DFT results

Task: estimate the PBE0 result for antiperovskite Ti₃AlN (at 6 GPa).
Answer: computed band gap 0.00 eV

Q: What does PBEsol give for cupric sulfide [F-43m] (remark: without LO-TO splitting)?
A: The top zone-centre optical mode is 284 cm-1.
When CuS (P63/mmc) is measured, the highest zone-centre phonon is 475 cm⁻¹ (film, Raman spectroscopy).